DFT results

crystal & symmetry & theory & result & expt. \\
\hline
Ca1 O4 Sr1 Zn2 & P2$_{1}$/m, No. 11 & HSE06 & computed direct gap E$_{g}$^dir 3.90 eV; computed band gap in the presence of spin-orbit coupling 3.90 eV & - \\
Mo1 O7 Po2 & Pmn2$_{1}$, No. 31 & HSE06 & computed direct gap E$_{g}$^dir 4.48 eV; computed band gap in the presence of spin-orbit coupling 3.77 eV & - \\
BeSi2C2 & P3m1 & HSE06 & computed direct gap E$_{g}$^dir 2.45 eV & - \\
Cs2Li4Se2S & I4/mmm & HSE06 & computed direct gap E$_{g}$^dir 3.43 eV; computed band gap in the presence of spin-orbit coupling 3.31 eV; crystal density 3.62 g/cm^3; formation energy with respect to competing phases 44 meV per atom & - \\
claudetite (As2O3) & P21/c & HSE06 & computed direct gap E$_{g}$^dir 5.27 eV & band gap 4.0 eV (monoclinic) \\
Ce4 O13 Sr4 & Pm, No. 6 & r2SCAN & computed direct gap E$_{g}$^dir 2.55 eV & - \\
aluminum hydride (AlH$_{3}$) & Fd$\bar{3}$m, No. 227 & HSE06 & computed direct gap E$_{g}$^dir 4.55 eV; crystal density 1.09 g/cm^3; formation energy with respect to competing phases -41 meV per atom & AlH3 (R-3c): optical gap 3.72 eV (powder, UV-vis diffuse reflectance absorption edge); AlH3 (α, R-3c): density 1.477 g/cm³ \\
calcium magnesium tungstate (Ca$_{2}$MgWO$_{6}$) & P2$_{1}$/c, No. 14 & HSE06 & computed direct gap E$_{g}$^dir 4.96 eV; computed band gap in the presence of spin-orbit coupling 4.80 eV & - \\
Ga2 K1 Na1 O4 & C2, No. 5 & HSE06 & computed direct gap E$_{g}$^dir 4.54 eV; computed band gap in the presence of spin-orbit coupling 4.54 eV; crystal density 3.91 g/cm^3; formation energy with respect to competing phases 16 meV per atom & - \\
MgInAsTe & P3m1 & HSE06 & computed direct gap E$_{g}$^dir 0.60 eV; computed band gap in the presence of spin-orbit coupling 0.48 eV & - \\
Bi2 Cd1 Se4 & Fd$\bar{3}$m, No. 227 & HSE06 & computed direct gap E$_{g}$^dir 1.81 eV & - \\
Ca2 O12 P3 Ta1 & Fddd, No. 70 & HSE06 & computed direct gap E$_{g}$^dir 4.80 eV & - \\
Na$_{2}$MoO$_{2}$F$_{4}$·H$_{2}$O & P2$_{1}$2$_{1}$2$_{1}$, No. 19 & HSE06 & computed direct gap E$_{g}$^dir 5.39 eV & - \\
Ba1 Cu1 Sc1 Se3 & Cmcm, No. 63 & HSE06 & computed direct gap E$_{g}$^dir 1.75 eV; computed band gap in the presence of spin-orbit coupling 1.37 eV & - \\
Ca1 F2 K1 N1 Sr1 & P$\bar{3}$m1, No. 164 & r2SCAN & computed direct gap E$_{g}$^dir 1.74 eV & - \\
Cu1 Ga1 Te4 Zn2 & Pmn2$_{1}$, No. 31 & HSE06 & computed direct gap E$_{g}$^dir 1.75 eV & - \\
O32 Sc11 W5 & P2, No. 3 & r2SCAN+U & computed direct gap E$_{g}$^dir 1.05 eV & - \\
Ca2 O4 Ti1 & I4/mmm, No. 139 & HSE06 & computed direct gap E$_{g}$^dir 3.77 eV & - \\
Ba3 O9 Ra1 Sr1 & I4mm, No. 107 & HSE06 & computed direct gap E$_{g}$^dir 3.38 eV & - \\
Ge3SiO8 & P21/c & HSEsol & computed direct gap E$_{g}$^dir 4.75 eV; crystal density 5.95 g/cm^3; formation energy with respect to competing phases 34 meV per atom & - \\
Ba3 O4 Ra1 & Pm$\bar{3}$m, No. 221 & HSE06 & computed direct gap E$_{g}$^dir 3.12 eV; computed band gap in the presence of spin-orbit coupling 2.86 eV & - \\
Ca1 O13 Si3 Y4 & P$\bar{3}$, No. 147 & HSE06 & computed direct gap E$_{g}$^dir 6.50 eV & - \\
O5 S2 Sr3 Zr2 & Cmc2$_{1}$, No. 36 & HSE06 & computed direct gap E$_{g}$^dir 3.67 eV; computed band gap in the presence of spin-orbit coupling 3.62 eV & - \\
Ba4 Ca1 O8 Te1 & Cmmm, No. 65 & HSE06 & computed direct gap E$_{g}$^dir 4.28 eV & - \\
Cd1 Ge1 O5 Sn1 & C2/c, No. 15 & HSE06 & computed direct gap E$_{g}$^dir 3.53 eV; computed band gap in the presence of spin-orbit coupling 3.49 eV; crystal density 6.16 g/cm^3; formation energy with respect to competing phases 2 meV per atom & - \\
Pb2GeO4 & P42/mbc & HSE06 & computed direct gap E$_{g}$^dir 2.97 eV & - \\
Cd4TiO2F8 & P4/nmm & HSE06+D3 & computed direct gap E$_{g}$^dir 3.86 eV; computed band gap in the presence of spin-orbit coupling 2.93 eV; crystal density 6.01 g/cm^3; formation energy with respect to competing phases 64 meV per atom & - \\
Al4 Ca3 O9 & Cmm2, No. 35 & HSE06 & computed direct gap E$_{g}$^dir 5.73 eV; crystal density 3.07 g/cm^3; formation energy with respect to competing phases 11 meV per atom & - \\
N4 Th1 Zr2 & Pnma, No. 62 & HSE06 & computed direct gap E$_{g}$^dir 1.19 eV; computed band gap in the presence of spin-orbit coupling 1.18 eV & - \\
Mg2 S1 Se1 & P$\bar{6}$m2, No. 187 & HSE06 & computed direct gap E$_{g}$^dir 3.59 eV; computed band gap in the presence of spin-orbit coupling 3.31 eV & - \\
barium germanate (BaGeO$_{3}$) & P2$_{1}$, No. 4 & r2SCAN & computed direct gap E$_{g}$^dir 4.44 eV & - \\
F2 H1 In1 & Pnma, No. 62 & HSE06 & computed direct gap E$_{g}$^dir 3.16 eV & - \\